Simulation summary

With GGA-PBE, we obtain for Ni₃Fe (Fm3̄m) a magnetization M of 1.1 μB/atom. As measured, Ni3Fe (Cu3Au type, Pm-3m) has a saturation moment per atom of 1.2 μB (ordered, approximate).
With GGA-PBE, we obtain for Nb₄Se₃ (R3̄m) (at the lattice parameters of Bi₄Se₃) a theoretical band-gap energy of 0.0 eV.
With PBE+D3(BJ), we obtain for LiGaS2 (P21) a theoretical lowest direct band-gap energy E_dir of 2.388 eV. In experiments on LiGaS2 (Pna21), the band gap is 3.93 eV (300 K, optical absorption).
With LAK, we obtain for Ca₃BiPO₈ (R3m) a hole conductivity effective mass (directional harmonic mean) of 3.328 mₑ.
With LDA, we obtain for NbSeTe (P3̄m1) a density of states N(E) averaged over approximately EF ± 0.2 eV of 1.004 states/eV per atom.
Calculations on L10 FePd with GGA-PBEsol yield a density of states N(E) averaged over approximately EF ± 0.2 eV of 0.629 states/eV per atom, a mean Fermi velocity ⟨vF⟩ of 4.906 10⁵ m/s, a spin polarization around the Fermi energy of -57.84 % and a largest local magnetic moment (spin contribution) of 2.858 μB. When it is measured, the ordered moment is 3.01 μB (for Fe, extrapolated from room temperature to 0 K, by neutron diffraction).
With GGA-PBEsol, we obtain for AlBAs₂ (I2₁2₁2₁) (uniaxial [001] strain of -2%) a hole conductivity effective mass (directional harmonic mean) of 0.255 mₑ, an energy relative to the unstrained structure of 2.192 meV/atom and a σ_uniaxial (tensile > 0) of -1.914 GPa.
With r2SCAN+rVV10, we obtain for WTaSe2Te2 (P3m1) a density of states N(E) averaged over approximately EF ± 0.2 eV of 0.499 states/eV per atom.
Calculations on AgTlTe (Pnma) (+1.6% biaxial strain in the (001) plane) with PW91 yield a theoretical band-gap energy of 0.6 eV.
Calculations on LuGaAl₂O₆ (R3) with SevenNet-0 (machine-learned potential) yield a V/N of 10 Å3/atom.
Calculations on Ir₃Rh (C2/m) (under +1.12% shear between [100] and [010]) with GGA-PBEsol yield a density of states N(E) averaged over approximately EF ± 0.2 eV of 0.973 states/eV per atom, an energy relative to the unstrained structure of 1.067 meV/atom and a σ_shear of 2.176 GPa.
Calculations on ordered W₀.₇₅Mo₀.₂₅Si₂ (P2/m) with PET-OMAD-S (machine-learned potential) yield a V/N of 13 Å3/atom.
With GGA-PBE, we obtain for NbMo₃N₄ (P3̄m1) a density of states N(E) averaged over approximately EF ± 0.4 eV of 0.452 states/eV per atom and a total energy with respect to the P6̄m2 configuration with 12% unlike-atom pairs of -1.541 meV/atom.
With GGA-PBE, we obtain for Sc2GaN3 (Immm) a theoretical lowest direct band-gap energy E_dir of 1.710 eV.
Calculations on epsilon-InSe (P6̄m2) ((0001)-plane biaxial strain: +1%) with PBE+D3(BJ) (remark: without LO-TO splitting) yield a highest Γ-point phonon frequency of 221 1/cm. When unstrained InSe (P-6m2) is measured, the highest zone-centre phonon is 226 cm⁻¹ (Raman scattering).
With LAK, we obtain for Pd₈In₃Bi (P6̄m2) a density of states N(E) averaged over approximately EF ± 0.4 eV of 0.448 states/eV per atom.